First-principles data

We ran HSE06 hybrid DFT on MgGe3Se6 (space group R3) and found that its calculated minimum direct energy gap is 1.10 eV and its calculated band-gap energy (incl. SOC) is 0.64 eV. When rhombohedral HfAcN₂ (space group R-3m, no. 166) is calculated with r2SCAN meta-GGA, the surface energy of the most stable facet and termination is 0.91 J/m2 and the WF of the most easily formed facet in its most stable termination is 1.82 eV. When monoclinic Ir₃Os₃W₂ (space group P2₁/m, no. 11) is calculated with DFT (PBEsol), the crystal density is 21.97 g/cc, the decomposition energy (negative if stable) is 125 meV per atom and the DOS(EF) is 0.61 per eV per atom. We ran r2SCAN+U on monoclinic CuGeO₃ (space group C2/m, no. 12) and found that its cell volume per atom is 12.7 Å3/atom. As measured, CuGeO3 (Pmma) has a volume of 11.98 Å³/atom (diffraction). We ran a hybrid's calculation of manganese's light (HSE06 ΔSCF on r2SCAN+U's structure, scaled to measurement) on monoclinic MgP₂O₆ (space group C2/c, no. 15) and found that its Eem(Mn²⁺) is 2.1 eV. When Ta3W2In (space group P4/nmm) is calculated with a learned potential, on slabs that it relaxed and DFT didn't, the area-weighted surface energy of the Wulff shape (MLIP-relaxed slabs, no DFT relaxation) is 1.14 J/m2, the relative area of the predominant {hkl} family on the equilibrium crystal shape (ECS), from MLIP-optimized slabs without DFT reoptimization is 72 %, the flatness of the equilibrium crystal shape from slabs relaxed with a machine-learning potential rather than DFT is 4.79, the equilibrium morphology elongation (slabs optimised with an ML potential, not with DFT) is 1 and the Wulff particle sphericity Ψ (surface slabs relaxed by a machine-learning force field, not DFT) is 0.62. We ran HSE06 hybrid DFT on monoclinic Ba₄Hf₃O₁₂ (space group C2/c, no. 15) and found that its calculated Eg is 4.59 eV. When MgB2C2 (space group Cmce) is calculated with r2SCAN+rVV10, the net spin moment is 0.00 μ_B/atom. When orthorhombic SnMg₂GeN₄ (space group Pmn2₁, no. 31) is calculated with r2SCAN+rVV10, the net spin moment is 0.00 μ_B/atom. We ran r2SCAN meta-GGA on the orthorhombic PbAcGe(151) surface (space group Cmcm, no. 63) and found that its specific surface energy is 0.57 J/m2. When trigonal V₄BaSb₂O₁₆ (space group P-3, no. 147) is calculated with r2SCAN+rVV10, the net spin moment is 0.00 μ_B/atom. When monoclinic Ca₃Sr₂Si₂N₆ (space group C2/m, no. 12) is calculated with an estimate of Ce³⁺'s light (r2SCAN+U ΔSCF and a learned potential's force constants) (remark: in a strongly distorted host), the estimated Ce³⁺ Stokes shift is 0.23 eV and the est. emission FWHM per band (Ce³⁺ doublet, 300 K) is 203 meV. When RhIrB2 (space group Pmma) is calculated with r2SCAN meta-GGA, the crystal density is 11.88 g/cc, the decomposition energy (negative if stable) is 60 meV per atom, the cohesive energy of the solid is 6.50 eV atom⁻¹ and the DOS(EF) is 0.13 per eV per atom. When the spinel Sc₂CdSe₄(111) surface (slab: large) is calculated with the study of adsorption in HSE06+D4 (starting from r2SCAN's structures), the E_ads of CO (HSE06+D4) is -0.77 eV. We ran r2SCAN meta-GGA on monoclinic Be₂Y₂O₅ (space group C2/c, no. 15) and found that its cell volume per atom is 10.2 Å3/atom. We ran r2SCAN meta-GGA on the hexagonal Ga₂Ho(10-11) surface (space group P6/mmm, no. 191) and found that its Ead (intact H₂, r2SCAN) is -0.23 eV.